formula & space group & case & theory & remark & result & measured \\
\hline
CoRuSi2 & P4/mmm & - & PET-OMat-S (machine-learned potential) & - & volume 11.8 Å³/atom & - \\
tungsten(VI) oxide & Cmcm & uniaxial strain ∥ [001]: +2.4% & PBE0@PBE & - & calculated smallest direct gap 3.421 eV & unstrained WO3 (P21/c): smallest direct gap 3.5 eV (direct optical gap, photoelectrochemical) \\
HfNb$_{5}$CN$_{5}$ & P3m1 & P = 4 GPa & r2SCAN & - & volume 10.8 Å³/atom & - \\
La2Mn2I & P-6m2 & - & PBE & - & energy of formation -0.40 eV/atom & - \\
ScCu$_{2}$GaO$_{4}$ & P312 & - & PBEsol & - & calculated band gap 1.63 eV & - \\
ilmenite magnesium metastannate & - & - & revPBE & - & volume 12.2 Å³/atom & - \\
beta-iron monoboride & Pnma & uniaxial strain ∥ [010]: +0.75% & CHGNet 0.3.0 (machine-learned potential) & - & volume 8.0 Å³/atom & unstrained FeB (Pnma): volume 8.23 Å³/atom (300 K, diffraction) \\
PdAuSn$_{6}$Bi$_{2}$ & C2 & - & r2SCAN+rVV10 & - & calculated band gap 0.00 eV & - \\
Ge$_{2}$InSbS$_{5}$ & R3m & - & MACE-MPA-0 (machine-learned potential) & doubtful: it includes the strain energy of another functional's geometry & energy of formation -0.28 eV/atom & - \\
AgCuTcCl₆ & R3 & - & rVV10 & - & volume 22.1 Å³/atom & - \\
SnGe$_{4}$SiN$_{8}$ & Pm & uniaxial strain ∥ [100]: -0.8% & MACE-MPA-0+D3(BJ) (machine-learned potential) & - & volume 12.7 Å³/atom & - \\
Zr$_{2}$NbO$_{6}$ & P$\bar{3}$m1 & (0001) biaxial strain, ε = +3% & LDA & - & calculated band gap 0.00 eV & - \\